DFT results

Q: What does r2SCAN+rVV10 give for As4S3 (space group R-3m) (remark: doubtful: two programs disagree under rev-vdW-DF2)?
A: The lattice constant c is 39.79 Å.

Task: estimate the HSE06+BSE result for Au₂K₂Se₄Ti (space group C222, #21).
Answer: median energy of the optical transitions 4.561 eV

Q: What does r2SCAN give for dipotassium pentasulfide (space group C2/m, #12)?
A: The volume is 24.9 Å³/atom.
In experiments on K2S5 (P212121), the volume is 26.66 Å³/atom (diffraction).

Q: What does r2SCAN give for SnSi5N8 (space group Pm) (+2.25% shear strain between [010] and [001])?
A: The mean electron mass is 0.53 m_e.